Q: What does DFT-LDA give for Bi2 Ge1 Te4 (R3m, rhombohedral)?
A: The formation energy is -0.15 eV per atom.
In the lab, Bi2 Ge1 Te4 (R-3m) shows a formation enthalpy of -149.8 kJ/mol (powder, 298 K, EMF of concentration cells).

Task: estimate the DFT (PBE) result for Cd2 S3 Se1 Zn2 (Amm2, orthorhombic).
Answer: formation energy -0.70 eV per atom

Task: estimate the DFT (PBEsol) result for tetragonal Fe2As (P4/nmm, tetragonal) (remark: doubtful: it includes the strain energy of another functional's geometry).
Answer: formation energy -0.11 eV per atom

Q: What does PET-OMat-S (machine-learned potential) give for In4AlP3As2 (R3m)?
A: The formation energy is -0.27 eV per atom.

Q: What does SevenNet-l3i5 (machine-learned potential) give for C1 N2 Ta1 W2 (Cm, monoclinic)?
A: The formation energy is -0.46 eV per atom.

Task: estimate the r2SCAN+rVV10 result for Bi3 S2 Sb1 Se3 Te1 (Cm, monoclinic).
Answer: formation energy -0.39 eV per atom

Task: estimate the rSCAN result for 1T-TiSe2 (remark: doubtful: it includes the strain energy of another functional's geometry).
Answer: formation energy -1.27 eV per atom

Q: What does DFT (PBEsol) give for Ti5MoN6 (C2/m)?
A: The formation energy is -1.70 eV per atom.

Q: What does DFT (PBE) give for As1 Fe2 S2 Sb1 (P21, monoclinic) (remark: doubtful: it includes the strain energy of another functional's geometry)?
A: The formation energy is -0.37 eV per atom.

Task: estimate the r2SCAN meta-GGA result for Sr2HfSnO6 (C2/m).
Answer: formation energy -3.08 eV per atom

Task: estimate the DFT (PBEsol) result for As3 Br2 Ca6 Cl1 (P31m, trigonal).
Answer: formation energy -1.59 eV per atom

Q: What does PET-OMAD-S (machine-learned potential) give for ordered Hf0.5Zr1.5Ga (Fmm2, orthorhombic)?
A: The formation energy is -0.49 eV per atom.

Q: What does SevenNet-l3i5 (machine-learned potential) give for YNi4B (P6/mmm)?
A: The formation energy is -0.50 eV per atom.

Q: What does revPBE give for Na2 Te1 (Fm-3m, cubic) (remark: doubtful: it includes the strain energy of another functional's geometry)?
A: The formation energy is -0.91 eV per atom.
When it is measured, the formation enthalpy is -84 kcal/mol (298 K).

Task: estimate the MACE-MPA-0 (machine-learned potential) result for Hf1 O1 S1 (P213, cubic).
Answer: formation energy -2.66 eV per atom

Q: What does PET-OMAD-S (machine-learned potential) give for Mo3 Te3 Tl1 (P63/m, hexagonal)?
A: The formation energy is -0.25 eV per atom.